Computed values

Crystal; Symmetry; Case; Theory; Remark; Basal-plane ρe-ph at 300 K [micro-ohm cm]; Phonon-limited resistivity along the c axis at 300 K [micro-ohm cm]; Electron-phonon coupling strength λ; Electron MFP at 300 K [nm]; measured
TiIr2In; #139; -; DFT (r2SCAN); -; 41.48; 4.829; 0.223; 15.06; -
Mo2RuNi; #123; -; DFT (r2SCAN); -; 13.64; 12.32; 0.546; 6.998; -
Nb4InC2Te; #187; -; DFT (r2SCAN); -; 37.56; 130.6; 0.759; 2.949; -
Zr4AlSn; #97; -; DFT (r2SCAN); -; 55.22; 41.55; 0.395; 3.820; -
Cu3Ge; #123; on the lattice of Pd3Ge; DFT (PBEsol); -; 16.56; 16.86; 0.787; 4.951; -
BaLaPd2; #123; -; DFT (r2SCAN); -; 23.92; 38.77; 0.404; 7.202; -
Ni3AuSn2; #191; -; DFT (r2SCAN); -; 15.10; 5.571; 0.168; 16.98; -
Y3NiCu2Al3; #189; -; DFT (r2SCAN); -; 40.45; 27.75; 0.441; 4.285; -
HfCu2Al; #194; -; DFT (r2SCAN); -; 22.41; 19.95; 0.257; 9.137; -
Ti2HfC; #194; on the lattice of Ti2AlC; DFT (r2SCAN); -; 28.68; 49.69; 0.965; 5.127; -
HfZr5N6; #187; -; DFT (r2SCAN); -; 41.09; 9.882; 0.419; 7.601; -
NbV5; #164; -; DFT (r2SCAN); doubtful; 50.70; 44.71; 1.488; 1.340; -
Ta3MoZn2C2; #156; -; DFT (r2SCAN); -; 37.27; 64.75; 0.307; 6.732; -
BaMgPt2Si; #119; -; DFT (r2SCAN); -; 30.65; 72.41; 0.699; 3.678; -
ScHfAl; #129; on the lattice of ScHfSn; DFT (r2SCAN); -; 62.84; 145.6; 0.525; 2.908; -
ordered TiTa0.5Nb0.5Ru2; #123; -; DFT (r2SCAN); -; 49.59; 48.79; 0.866; 3.298; -
TiSb2; #139; -; DFT (r2SCAN); -; 36.23; 43.74; 0.866; 3.461; -
LaCo2B2; I4/mmm; at 6 GPa; DFT (r2SCAN); -; 23.87; 15.50; 0.325; 7.651; LaCo2B2 (I4/mmm) at ambient pressure: resistivity = 70 μΩ cm (polycrystal, 300 K, DC four-probe)
Zr2Cu4ZnAl; #164; -; DFT (r2SCAN); -; 22.69; 71.32; 0.215; 8.006; -
Pt3Li2; #164; on the lattice of Pt3Ag2; DFT (PBEsol); -; 5.999; 390.6; 0.365; 13.79; -
Sr2Pd; #139; -; DFT (r2SCAN); -; 24.71; 13.97; 0.269; 18.30; -
ZrAg5Sb; #123; -; DFT (r2SCAN); -; 41.95; 61.54; 0.764; 3.154; -
SrPtAs; P63/mmc; -; DFT (r2SCAN); -; 34.88; 524.4; 0.849; 3.055; -
YAlGa; #187; on the lattice of YAlSi; DFT (PBEsol); -; 19.79; 37.44; 0.437; 6.186; -
Nb5Mo; #123; -; DFT (r2SCAN); -; 15.52; 21.17; 0.956; 3.734; -
Rh3Ge2; #164; -; DFT (r2SCAN); -; 6.531; 7.775; 0.149; 21.99; -
Si2CGe; #156; +2.4% biaxial strain in the (0001) plane, other dimensions held; DFT (PBEsol); -; 58.27; 156.3; 0.723; 3.939; -
ordered Zr0.5Ti0.5N; #123; -; DFT (r2SCAN); -; 27.98; 22.04; 1.086; 2.715; -
Mg4AuAl; #97; -; DFT (r2SCAN); -; 10.47; 9.546; 0.380; 12.90; -
ZnIr2Sn2; #164; on the lattice of MgIr2Sn2; DFT (PBEsol); -; 26.30; 48.20; 0.830; 4.646; -
ZrTaAlC; #186; on the lattice of TiTaAlC; DFT (r2SCAN); -; 12.53; 15.73; 0.232; 13.40; -
MgTiAgIn; #99; -; DFT (r2SCAN); -; 25.57; 22.75; 0.332; 6.102; -